First-principles data

Al3P2As [#156] / hybrid DFT (HSE06) / calculated maximum gap around the Fermi energy 2.052 eV / calculated ε(lowest unoccupied) − ε(highest occupied) 2.052 eV
MgCdSe2 [R3m] / DFT-LDA / calculated maximum gap around the Fermi energy 1.024 eV / calculated ε(lowest unoccupied) − ε(highest occupied) 1.024 eV
GeSi3O8 [C2], neutral Si vacancy (site 2 of 2), 24-atom cell / PBE0@PBE (remark: doubtful) / calculated maximum gap around the Fermi energy 3.180 eV
GaAlInScO6 [#146] / hybrid DFT (HSE06) / calculated maximum gap around the Fermi energy 4.770 eV / calculated ε(lowest unoccupied) − ε(highest occupied) 4.770 eV
cubic BaZrO3 [Pm-3m], neutral O vacancy, 40-atom cell / DFT (PBE) / calculated maximum gap around the Fermi energy 2.573 eV / calculated ε(lowest unoccupied) − ε(highest occupied) 0.000 eV [observed: undoped BaZrO3 (cubic perovskite, Pm-3m): band gap 4.8 eV (powder, UV-visible spectroscopy)]
In3Al3P5As [P3m1], neutral As interstitial, 36-atom cell / DFT (PBEsol) / calculated maximum gap around the Fermi energy 0.310 eV / calculated ε(lowest unoccupied) − ε(highest occupied) 0.000 eV
ordered Si0.5Ge0.5O2 [#65], neutral missing O atom (v_O) (next to 2 Ge and 1 Si), simulation box of 24 atoms / DFT-LDA / calculated maximum gap around the Fermi energy 1.835 eV / calculated ε(lowest unoccupied) − ε(highest occupied) 1.835 eV
ordered Hg2Sn0.5Ge0.5Se4 [#5] / AM05 / calculated maximum gap around the Fermi energy 0.315 eV / calculated ε(lowest unoccupied) − ε(highest occupied) 0.315 eV
titanium oxide (TiO2) [#152], Nb-for-Ti substitution (Nb_Ti), 1-in-9 replacement / hybrid DFT (HSE06) / calculated maximum gap around the Fermi energy 4.467 eV / calculated ε(lowest unoccupied) − ε(highest occupied) 0.269 eV / total spin magnetic moment of the cell 0.999 μB / largest local spin magnetic moment μ_spin 0.373 μB [observed: undoped TiO2 (phase not stated): band gap 3.2 eV (pure)]
ordered Ge0.75Si0.25 [#156] / hybrid DFT (HSE06) / calculated maximum gap around the Fermi energy 0.654 eV / calculated ε(lowest unoccupied) − ε(highest occupied) 0.654 eV
ordered Hf0.25Zr0.75O2 [#71], neutral missing O atom (v_O) (site 3 of 3), simulation box of 24 atoms / DFT (PBE) / calculated maximum gap around the Fermi energy 2.438 eV / calculated ε(lowest unoccupied) − ε(highest occupied) 0.661 eV
Al5Ga2As5Sb2 [#160] / HSE06@PBE / calculated maximum gap around the Fermi energy 0.884 eV / calculated ε(lowest unoccupied) − ε(highest occupied) 0.884 eV
anti-bixbyite Be3P2, Cu-for-Be substitution (Cu_Be), 1-in-24 replacement / DFT (r2SCAN) / calculated maximum gap around the Fermi energy 1.160 eV / calculated ε(lowest unoccupied) − ε(highest occupied) 0.000 eV
Pb4SSeTe2 [R3m] / DFT-LDA / calculated maximum gap around the Fermi energy 0.290 eV / calculated ε(lowest unoccupied) − ε(highest occupied) 0.290 eV
In2SeS [R3m] / optB88-vdW / calculated maximum gap around the Fermi energy 0.428 eV / calculated ε(lowest unoccupied) − ε(highest occupied) 0.428 eV
AlInBN3 [#8], neutral antisite B on the Al sublattice (B_Al) (site 2 of 2), simulation box of 36 atoms / HSE06@PBE / calculated maximum gap around the Fermi energy 1.970 eV / calculated ε(lowest unoccupied) − ε(highest occupied) 1.970 eV
Cd2SnO4 [Pbam], Cu substituting for Cd, 1 in 8 / DFT (r2SCAN) / calculated maximum gap around the Fermi energy 0.798 eV / calculated ε(lowest unoccupied) − ε(highest occupied) 0.798 eV
diamond cubic Si [Fd-3m] / hybrid DFT (HSE06) / calculated maximum gap around the Fermi energy 1.177 eV / calculated ε(lowest unoccupied) − ε(highest occupied) 1.177 eV [observed: band gap 1.1 eV (diamond structure, 0 K)]
barium hafnium lead oxide (Ba2HfPbO6) [#123], Sb-for-Pb substitution (Sb_Pb), 1-in-4 replacement / DFT (PBEsol) (remark: doubtful) / calculated maximum gap around the Fermi energy 1.307 eV
Li4SrSe2I2 [P4/mmm] / RPBE+D3 / calculated maximum gap around the Fermi energy 2.259 eV / calculated ε(lowest unoccupied) − ε(highest occupied) 2.259 eV
alpha-BeCl2 [#72] / HSE06@PBE / calculated maximum gap around the Fermi energy 7.857 eV / calculated ε(lowest unoccupied) − ε(highest occupied) 7.857 eV
ordered Mg0.25Cd0.5Zn0.25O [#6], neutral antisite Zn on the Cd sublattice (Zn_Cd) (site 2 of 2), simulation box of 32 atoms / mBJ / calculated maximum gap around the Fermi energy 2.332 eV / calculated ε(lowest unoccupied) − ε(highest occupied) 2.332 eV
Al3NAs2 [#119] / mBJ / calculated maximum gap around the Fermi energy 0.879 eV / calculated ε(lowest unoccupied) − ε(highest occupied) 0.879 eV
gallium aluminum nitride (Ga5AlN6) [#8], neutral missing Ga atom (v_Ga) (site 2 of 5), simulation box of 36 atoms / DFT (PBE) / calculated maximum gap around the Fermi energy 1.689 eV / calculated ε(lowest unoccupied) − ε(highest occupied) 0.205 eV